Simulation summary

Crystal; Space group; observed; Method; Result
chalcostibite copper antimony disulphide; Pnma; volume 20.69 Å³/atom (diffraction); PBEsol; volume 20 A^3/atom
Sc2GeO4; R-3m; -; LDA; enthalpy of formation -2.3 eV per atom